First-principles data

body-centered cubic arsenic by DFT-LDA -> V/N 18 A^3/atom [experiment: As (R-3m): volume 21.53 Å³/atom (diffraction)]
Na₃NbO₈ (I4̄2m) by GGA-PBEsol -> E_f -1.4 eV/atom
In3AlO6 (R3), -0.8% biaxial strain in the (0001) plane by GGA-PBEsol -> V/N 11 A^3/atom
B₂NP (P4̄m2) by PW91 -> E_f -0.5 eV/atom
normal spinel magnesium orthostannate by GGA-PBE -> E_f -2.2 eV/atom
PtCu₂NiSi₄ (Pm) by GGA-PBEsol (remark: doubtful: it includes the strain energy of another functional's geometry) -> E_f -0.3 eV/atom
In2Ga3N5 (R3m) by GFN1-xTB (tight binding) -> V/N 14 A^3/atom
ordered KTa₀.₅Nb₀.₅O₃ (Pm) by BLYP (remark: doubtful: it includes the strain energy of another functional's geometry) -> E_f -2.8 eV/atom
ZnBiS (Pnma) by LAK -> calculated band-gap energy 0.0 eV
GaAlP2 (P3m1), +1.5% uniaxial strain along [0001] by DFT-LDA -> wavenumber of the lowest-lying optical phonon at the Brillouin zone centre (negative if imaginary) 90.20 1/cm, orientationally averaged electronic relative permittivity εr,∞ 9.487
KCo2Se2 (I4/mmm), at 1.5 GPa by GGA-PBE -> cell parameter a 3.865 Å, lattice parameter c 13.05 Å, mass density 5.367 g/cc, average nearest-neighbor distance ⟨dNN⟩ 2.542 Å [experiment: KCo2Se2 (I4/mmm) at ambient pressure: a = 3.841, c = 13.802 Å (synchrotron powder diffraction)]
Pb₂ZrNbO₆ (P4/mmm), initial space group P4/mmm by rSCAN -> DOS within ~0.2 eV of EF 0.368 states/eV per atom
gallium antimonide (P6₃/mmc) by GGA-PBEsol -> E_f 0.0 eV/atom [experiment: GaSb (cubic, F-43m): formation enthalpy -42 kJ/mol]
ordered Si₀.₅Ge₀.₅ (R3m), +1% biaxial strain parallel to (0001) by r²SCAN (remark: without LO-TO splitting) -> highest-frequency Γ mode without LO–TO splitting 458 1/cm [experiment: Si0.5Ge0.5 (diamond-type random alloy, Fd-3m): highest zone-centre phonon 490 cm⁻¹ (film, 300 K, Raman scattering)]
YGaN2 (I41/amd), on the lattice of YInN2 by HSE06@PBE -> calculated band-gap energy 1.5 eV
TiMoC2 (Pmm2) by GGA-PBE -> DOS within ~0.2 eV of EF 0.847 states/eV per atom, ⟨vF⟩ 2.610 10⁵ m/s
AuAlAsI (R3m), -0.8% biaxial strain parallel to (0001) by GGA-PBE -> V/N 28 A^3/atom
NaBr₂F (P4/mmm) by r²SCAN+D4 -> V/N 23 A^3/atom
AlB2-type hafnium diboride by GGA-PBEsol -> V/N 10 A^3/atom [experiment: volume 9.90 Å³/atom (diffraction)]
Hf5Zr2N7 (C2/m), +1% biaxial strain in the (010) plane by GGA-PBE -> V/N 12 A^3/atom
Co₃Ni₂Si₁₀ (Immm), -1% biaxial strain parallel to (100) by GGA-PBE -> cell parameter a 3.823 Å, unit-cell parameter b 5.327 Å, lattice parameter c 18.85 Å, mass density 4.976 g/cc, average nearest-neighbor distance ⟨dNN⟩ 2.291 Å, shortest center-to-vertex distance in the Si coordination polyhedron 2.270 Å
TaMoN₂ (Pmm2) by r²SCAN -> DOS within ~0.2 eV of EF 0.382 states/eV per atom, ⟨vF⟩ 4.501 10⁵ m/s
ordered WVGe₁.₅Si₂.₅ (Pm) by SCAN -> E_f -0.2 eV/atom
Fe₄AsPCl₂ (P4mm), AFM stacking of FM (100) layers by vdW-DF-cx -> total magnetic moment per atom 0.1 μB/atom